Calculations on rhombohedral Ti3La4O12 [R-3] (-0.75% equibiaxial strain in (0001)) with CHGNet 0.3.0+D3(BJ) (machine-learned potential) yield a strain energy Es of 1.199 meV atom⁻¹ and an avg. in-plane stress (+ = tension) of -2.084 GPa. Calculations on tetragonal SnRuSr2O6 [I4/m] (uniaxially strained by +0.8% along [001]) with PBEsol yield a density of states within about 0.2 eV of the Fermi energy of 0.504 states/eV per atom, a degree of spin polarisation around EF of -99.60 %, a maximum atom-resolved spin moment of 1.377 Bohr magnetons, a strain energy Es of 0.567 meV atom⁻¹ and a uniaxial stress (tension positive) of 1.813 GPa. Calculations on trigonal MgGeZnO3 [P3m1] with MACE-MPA-0 (machine-learned potential) yield a volume of 13.8 Å^3/atom. With PET-MAD-S 1.6 (machine-learned potential), we obtain for tetragonal Cd6STe5 [P-4m2] a ΔEf of -0.61 eV per atom. With r²SCAN, we obtain for NbV3O8 [Cmmm] a density of states within about 0.4 eV of the Fermi energy of 0.376 states/eV per atom, a degree of spin polarisation around EF of 99.66 % and a maximum atom-resolved spin moment of 1.394 Bohr magnetons. With PBE, we obtain for cubic ScN a volume of 11.4 Å^3/atom. Experiment gives ScN (Fm-3m) a volume of 10.94 Å³/atom (diffraction). Calculations on hexagonal GeSb4Te7 [P-3m1] with rVV10 yield a volume of 33.2 Å^3/atom. Calculations on tetragonal FeSc2Hf [P4/mmm] with WC yield a density of states within about 0.2 eV of the Fermi energy of 1.015 states/eV per atom and an avg. Fermi velocity vF of 2.646 10⁵ m/s.